Computed values

orthorhombic Cd2Zn2S3Te (Amm2, orthorhombic), pressure: 4 GPa by LDA (remark: doubtful: the gap is so narrow that the bands may be crossed or inverted) -> calculated band gap 0.13 eV
hexagonal Mg3N2 (P63/mmc, hexagonal) by HSE -> calculated band gap 2.54 eV; vs experiment: Mg3N2 (Ia-3): band gap 2.8 eV
CdHg4Se4Te (I-4m2) by HSE -> calculated band gap 0.00 eV
TaIr5 (Cmmm), +0.75% biaxial strain in the (001) plane by mBEEF -> calculated band gap 0.00 eV
rhombohedral ordered Ga0.25Al0.75N (R3m, rhombohedral), biaxially strained by +2% in the (0001) plane by HSE -> calculated band gap 4.28 eV; vs experiment: Ga0.25Al0.75N (alloy, wurtzite, P63mc): band gap 5.25 eV (film, 300 K, deep-UV photoluminescence)
rhombohedral K2BaMoWO8 (R3m, rhombohedral) by evGW@r2SCAN -> calculated band gap 7.66 eV
rhombohedral Er2BiTe (R-3m, rhombohedral), same cell size and shape as Y2BiTe by GGA-PBEsol -> calculated band gap 0.00 eV
orthorhombic Ta6CN5 (Amm2, orthorhombic) by N12 -> calculated band gap 0.00 eV
tetragonal YCuMg5 (P4/mmm, tetragonal) by vdW-DF-C09 -> calculated band gap 0.00 eV
Pb2Ge3C (Cm), at 6 GPa by HSE -> calculated band gap 0.00 eV
trigonal IrCu4Al3 (P3m1, trigonal) by OFR2 -> calculated band gap 0.00 eV
monoclinic AgInTe2O8 (C2/m, monoclinic), biaxially strained by +1.5% in the (001) plane by HSE -> calculated band gap 1.92 eV